Within revPBE+D3, NaCl-type YbP is found to have a spin magnetic moment μ$_S$ on the ytterbium atom of 0.00 μ_B. Experiment gives it an ordered moment of 0.79 μB (for Yb).
rock salt YbAs was studied in PBE, where its spin magnetic moment μ$_S$ on the ytterbium atom equals 0.00 μ_B. When it is measured, the ordered moment is 0.85 μB (rock salt, for Yb, earlier experiment).
Within r2SCANh, triclinic NaYbP$_2$S$_6$ [P-1] is found to have a spin magnetic moment μ$_S$ on the ytterbium atom of 0.89 μ_B.
tetragonal YbPO$_4$ [I4$_1$/amd] was studied in MS2, where its spin magnetic moment μ$_S$ on the ytterbium atom equals 0.96 μ_B.